First-principles data

MnNi2Al [Cmmm, no. 65], at the lattice parameters of MnPt2Al by vdW-DF2 → density of states within about 0.2 eV of the Fermi energy 0.513 states/eV per atom, average Fermi velocity 4.340 10⁵ m/s, spin polarization near the Fermi level -0.74 %, max. atomic spin moment ms 3.642 μB
Hf4TiC5 [R-3m, no. 166], at the lattice parameters of Ta4TiC5 by r²SCAN+rVV10 → density of states within about 0.2 eV of the Fermi energy 0.128 states/eV per atom
AlGeSb [P-3m1, no. 164], at the lattice parameters of GaGeSb by rev-vdW-DF2 → density of states within about 0.2 eV of the Fermi energy 0.075 states/eV per atom
Hg3RbK2Bi2 [P3m1, no. 156] by r²SCAN → density of states within about 0.2 eV of the Fermi energy 0.323 states/eV per atom
PbCuO2 [Cmmm, no. 65], at the lattice parameters of CaCuO2 by r²SCAN → density of states within about 0.2 eV of the Fermi energy 0.294 states/eV per atom
NiAgAl5 [R3m] by r²SCAN → density of states within about 0.2 eV of the Fermi energy 0.392 states/eV per atom
hexagonal WC, under biaxial strain of +1.5% in the (11-20) plane by r²SCAN+SOC → density of states within about 0.2 eV of the Fermi energy 0.123 states/eV per atom, strain energy per atom 13.30 meV per atom, average in-plane normal stress (+ tensile, − compressive) 13.36 GPa
Zr2CoNiSi2 [C2/m, no. 12], under uniaxial strain of -1.5% in the [100] direction by r²SCAN → density of states within about 0.2 eV of the Fermi energy 0.517 states/eV per atom, strain energy per atom 3.034 meV per atom, longitudinal stress in uniaxial tension (+) or compression (−) -4.523 GPa
Hf3Zr3Ta2N2 [Fmmm, no. 69], at the lattice parameters of Zr3Ti3Ta2N2 by HISS → density of states within about 0.2 eV of the Fermi energy 0.427 states/eV per atom
LaZn3Al [I4mm, no. 107], +1.6% [110] uniaxial strain, lateral dimensions fixed by WC → density of states within about 0.2 eV of the Fermi energy 0.444 states/eV per atom, strain energy per atom 2.276 meV per atom, longitudinal stress in uniaxial tension (+) or compression (−) 2.228 GPa
TiTaNb [P3m1, no. 156] by MS1 → density of states within about 0.2 eV of the Fermi energy 1.375 states/eV per atom, average Fermi velocity 2.979 10⁵ m/s
PtLi8 [I4/mmm, no. 139] by SCAN+rVV10 → density of states within about 0.2 eV of the Fermi energy 0.384 states/eV per atom
Au7Ni2 [P-31m], -1.5% uniaxial strain along [1-100] by r²SCAN+rVV10+SOC → density of states within about 0.2 eV of the Fermi energy 0.601 states/eV per atom
rock salt HfN by r²SCAN → density of states within about 0.2 eV of the Fermi energy 0.298 states/eV per atom, average Fermi velocity 11.08 10⁵ m/s, VRH shear modulus G 164.7 GPa, polycrystalline Young's modulus (Hill) 414.0 GPa, elastic stiffness c11 615.3 GPa, elastic stiffness c12 117.7 GPa [experimental value: shear modulus 141 GPa (isotropic average), Young's modulus 530 GPa (fcc), C11 679 GPa (295 K, neutron scattering), C12 119 GPa (rock salt)]
HfCo2NiSi5 [P3m1, no. 156] by WC → density of states within about 0.2 eV of the Fermi energy 0.388 states/eV per atom
Co2Pd2Cu [I4mm, no. 107] by optPBE-vdW → density of states within about 0.2 eV of the Fermi energy 0.832 states/eV per atom, spin polarization near the Fermi level -53.69 %, max. atomic spin moment ms 1.761 μB
Nb3Pt2 [P63/mmc] by HSE06 → density of states within about 0.2 eV of the Fermi energy 0.655 states/eV per atom
FeCoNi2B4 [Pm, no. 6], under uniaxial strain of +3% in the [100] direction by SCAN → density of states within about 0.2 eV of the Fermi energy 0.423 states/eV per atom
Mo3TaC2N2 [R-3m], on the lattice of Zr3TaC2N2 by BLYP → density of states within about 0.2 eV of the Fermi energy 0.822 states/eV per atom
Mn2B3 [Cmcm, no. 63], AFM, alternating (001) planes by GGA-PBEsol → density of states within about 0.2 eV of the Fermi energy 0.589 states/eV per atom, max. atomic spin moment ms 1.408 μB, energy referenced to the solution from a ferromagnetic initial guess 50.96 meV per Mn atom
VRuCoAg [Pmmm, no. 47] by LDA → density of states within about 0.2 eV of the Fermi energy 0.941 states/eV per atom, average Fermi velocity 2.245 10⁵ m/s, spin polarization near the Fermi level -57.25 %, max. atomic spin moment ms 1.052 μB
MgIrLi2 [I4/mmm, no. 139] by mBEEF (remark: doubtful) → density of states within about 0.2 eV of the Fermi energy 0.439 states/eV per atom, average Fermi velocity 4.874 10⁵ m/s
Cr2FeGaN [P4/mmm] by HSE06 → density of states within about 0.2 eV of the Fermi energy 0.205 states/eV per atom, spin polarization near the Fermi level 63.22 %, max. atomic spin moment ms 3.136 μB
ScIr2Ga4 [R-3m, no. 166] by r²SCAN+rVV10 → density of states within about 0.2 eV of the Fermi energy 0.409 states/eV per atom
Ni3Sn4 [C2/m, no. 12], under uniaxial strain of -3.6% in the [100] direction by SG4 (remark: doubtful: the average over energy may be far from the value at the Fermi level itself, and can even change the other way) → density of states within about 0.2 eV of the Fermi energy 0.412 states/eV per atom
Co5Pt4Ni [P3m1, no. 156] by GGA-PBEsol (remark: doubtful) → density of states within about 0.2 eV of the Fermi energy 0.942 states/eV per atom, spin polarization near the Fermi level -61.16 %
Mg5Pd4Pt [P4/mmm] by LDA (remark: doubtful) → density of states within about 0.2 eV of the Fermi energy 0.282 states/eV per atom
W3Co2Al3 [P-62m, no. 189], +2.4% biaxial (11-20) strain at constant perpendicular cell length by GGA-PBEsol → density of states within about 0.2 eV of the Fermi energy 0.717 states/eV per atom, strain energy per atom 23.77 meV per atom, average in-plane normal stress (+ tensile, − compressive) 10.64 GPa
AsS [P6_3/mmc, no. 194], P = 4.5 GPa by HSE06+D3(BJ) → density of states within about 0.2 eV of the Fermi energy 0.367 states/eV per atom
TiTa4Mo [F-43m] by r²SCAN → density of states within about 0.2 eV of the Fermi energy 1.296 states/eV per atom, VRH shear modulus G 50.43 GPa, polycrystalline Young's modulus (Hill) 138.6 GPa, elastic stiffness c11 251.8 GPa, elastic stiffness c12 149.8 GPa, elastic stiffness c44 50.06 GPa
Ti2VS2Se4 [P3m1, no. 156], at the lattice parameters of Nb2VS2Se4 by HSE06+D3(BJ) → density of states within about 0.2 eV of the Fermi energy 0.067 states/eV per atom, spin polarization near the Fermi level 34.30 %, max. atomic spin moment ms 1.285 μB
HfZrSiSe6 [P3m1, no. 156] by LDA → density of states within about 0.2 eV of the Fermi energy 0.450 states/eV per atom